First-principles data

compound; space group; case; functional; remark; result; measured
RbGeVCl6; P312, No. 149; -; r²SCAN; -; "a-axis lattice constant 6.522 Å; cell parameter along the c axis 7.294 Å"; -
PdPbF6; R-3m, No. 166; -; HSE06; -; "a-axis lattice constant 7.362 Å; cell parameter along the c axis 7.022 Å; density 6.464 g/cm^3; ⟨d_NN⟩ 2.007 Å; smallest interatomic separation 1.899 Å"; -
Ga5Al3As2Sb6; Pm, No. 6; substitutional carbon on the arsenic site (C_As) (next to 2 Al and 2 Ga), 1 in 4; r²SCAN; -; "a-axis lattice constant 7.303 Å; b-axis length 4.163 Å; cell parameter along the c axis 13.90 Å; average distance from the dopant site to its 4 nearest neighbors 2.065 Å; volume change per atom -3.847 %"; -
GeSi11; Fmm2; -; r²SCAN; -; "a-axis lattice constant 3.858 Å; b-axis length 9.422 Å; cell parameter along the c axis 28.37 Å"; -
CaAlSi; I41md, No. 109; substitutional gallium on the silicon site (Ga_Si), 1 in 10; r²SCAN; -; "a-axis lattice constant 4.252 Å; cell parameter along the c axis 14.70 Å; average distance from the dopant site to its 3 nearest neighbors 2.467 Å; volume change per atom 0.664 %"; -
Mn2Fe2Ni3; I4mm, No. 107; substitutional copper on the nickel site (Cu_Ni) (next to 4 Mn and 8 Ni), 6.67% Cu; GGA-PBEsol; doubtful; "a-axis lattice constant 2.445 Å; cell parameter along the c axis 24.60 Å; average distance from the dopant site to its 12 nearest neighbors 2.489 Å; volume change per atom 0.873 %"; -
Nb3N; Pnma; Hf substituting for Nb (14-fold site), 1 in 24; r²SCAN; -; "a-axis lattice constant 5.528 Å; b-axis length 8.037 Å; cell parameter along the c axis 5.472 Å; average distance from the dopant site to its 2 nearest neighbors 2.211 Å; volume change per atom 0.467 %"; -
Ag3InAl2Se6; I-4; Pb substituting for Al (site 3 of 3), 1 in 4; r²SCAN; -; "a-axis lattice constant 6.080 Å; cell parameter along the c axis 34.87 Å; average distance from the dopant site to its 4 nearest neighbors 2.809 Å; volume change per atom 4.314 %"; -
Mg2Si2P3As; C2, No. 5; substitutional antimony on the phosphorus site (Sb_P) (site 2 of 2), 1 in 12; r²SCAN; -; "a-axis lattice constant 11.84 Å; b-axis length 5.809 Å; cell parameter along the c axis 5.825 Å; average distance from the dopant site to its 4 nearest neighbors 2.634 Å; volume change per atom 2.280 %"; -
La2IrRhP2O2; P-4m2, No. 115; substitutional manganese on the rhodium site (Mn_Rh), 1 in 4; r²SCAN; -; "a-axis lattice constant 4.001 Å; cell parameter along the c axis 8.632 Å; average distance from the dopant site to its 4 nearest neighbors 2.224 Å; volume change per atom -0.753 %"; -
Cu3AsS4; I-42m, No. 121; substitutional zinc on the arsenic site (Zn_As), 1 in 5; r²SCAN; -; "a-axis lattice constant 5.254 Å; cell parameter along the c axis 10.48 Å; average distance from the dopant site to its 4 nearest neighbors 2.307 Å; volume change per atom -0.220 %"; -
LuBi2O4I; P4/mmm, No. 123; -; r²SCAN; -; "a-axis lattice constant 3.887 Å; cell parameter along the c axis 9.658 Å"; a = 3.872, c = 9.546 Å (diffraction)
Sr2Au3CuGa4; C222, No. 21; -; r²SCAN; -; "a-axis lattice constant 6.299 Å; b-axis length 6.300 Å; cell parameter along the c axis 10.48 Å"; -
TiSn3S6Se2; P-3m1, No. 164; -; r²SCAN+D3(BJ); -; "a-axis lattice constant 3.647 Å; cell parameter along the c axis 23.85 Å"; -
AgCu2I4; I-4, No. 82; substitutional bromine on the iodine site (Br_I), 1 in 20; r²SCAN; -; "a-axis lattice constant 6.171 Å; cell parameter along the c axis 11.85 Å; average distance from the dopant site to its 3 nearest neighbors 2.529 Å; volume change per atom -0.807 %"; -
AgBiSTe; P4/nmm, No. 129; -; r²SCAN; -; "a-axis lattice constant 4.613 Å; cell parameter along the c axis 9.718 Å; density 7.652 g/cm^3; ⟨d_NN⟩ 2.827 Å; smallest interatomic separation 2.743 Å"; -